crystal  space group  experimental value  functional  cell volume per atom [Å3/atom]
UIBr3  C2/m  -  r2SCAN+rVV10  37
TiTa2O6  P4_2/mnm, No. 136  -  r2SCAN+U  12
Cs2Cd(SeO3)2  R-3m, No. 166  volume 18.52 Å³/atom (298 K, diffraction)  r²SCAN  19
NiP2O6  C2/c  -  r2SCAN+U  12